{"formula": "Mg2Zn4S3Se3", "sg": "Pm", "xc": "HSE06 hybrid DFT", "calculated largest Eg near the Fermi energy [eV]": 2.946, "calculated E_LUMO − E_HOMO [eV]": 2.946}
{"formula": "GeSiO4", "sg": "I41md", "xc": "N12-SX", "calculated largest Eg near the Fermi energy [eV]": 5.694, "calculated E_LUMO − E_HOMO [eV]": 5.694}
{"formula": "ordered Mg0.2Hg0.8Te", "sg": "Cm", "case": "neutral magnesium self-interstitial (Mg_i), 30-atom supercell", "xc": "HSE06 hybrid DFT", "calculated largest Eg near the Fermi energy [eV]": 0.511, "calculated E_LUMO − E_HOMO [eV]": 0.000}
{"formula": "scheelite-type YVO4", "sg": "I4_1/a", "case": "scandium on the vanadium site (Sc_V), 1 out of 4", "xc": "HSE06 hybrid DFT", "calculated largest Eg near the Fermi energy [eV]": 1.946, "calculated E_LUMO − E_HOMO [eV]": 1.744, "net spin magnetisation per cell [Bohr magnetons]": 2, "largest on-site spin moment [Bohr magnetons]": 0.695, "experiment": "undoped YVO4 (zircon, I41/amd): band gap = 3.8 eV (single crystal, optical absorption and reflectance)"}
{"formula": "Ge2As2Te5", "sg": "P-3m1", "xc": "LAK", "calculated largest Eg near the Fermi energy [eV]": 0.218, "calculated E_LUMO − E_HOMO [eV]": 0.218}
{"formula": "ordered CdS0.6Te0.4", "sg": "Cm", "case": "neutral sulfur-on-cadmium antisite (S_Cd) (site 4 of 5), 30-atom supercell", "xc": "HSE06 hybrid DFT", "calculated largest Eg near the Fermi energy [eV]": 1.531, "calculated E_LUMO − E_HOMO [eV]": 1.531, "experiment": "CdS0.6Te0.4 (alloy): optical gap = 1.54 eV (film, direct allowed transition, Tauc plot)"}
{"formula": "chalcopyrite CdSiAs2", "sg": "I-42d", "case": "palladium on the cadmium site (Pd_Cd), 1 out of 10", "xc": "HSE06 hybrid DFT", "calculated largest Eg near the Fermi energy [eV]": 0.810, "calculated E_LUMO − E_HOMO [eV]": 0.810, "experiment": "undoped CdSiAs2 (I-42d): band gap = 1.6 eV"}
{"formula": "K3Au3As2", "sg": "R-3m", "case": "neutral gold-on-arsenic antisite (Au_As), 32-atom supercell", "xc": "HSE06 hybrid DFT", "calculated largest Eg near the Fermi energy [eV]": 1.038, "calculated E_LUMO − E_HOMO [eV]": 1.038}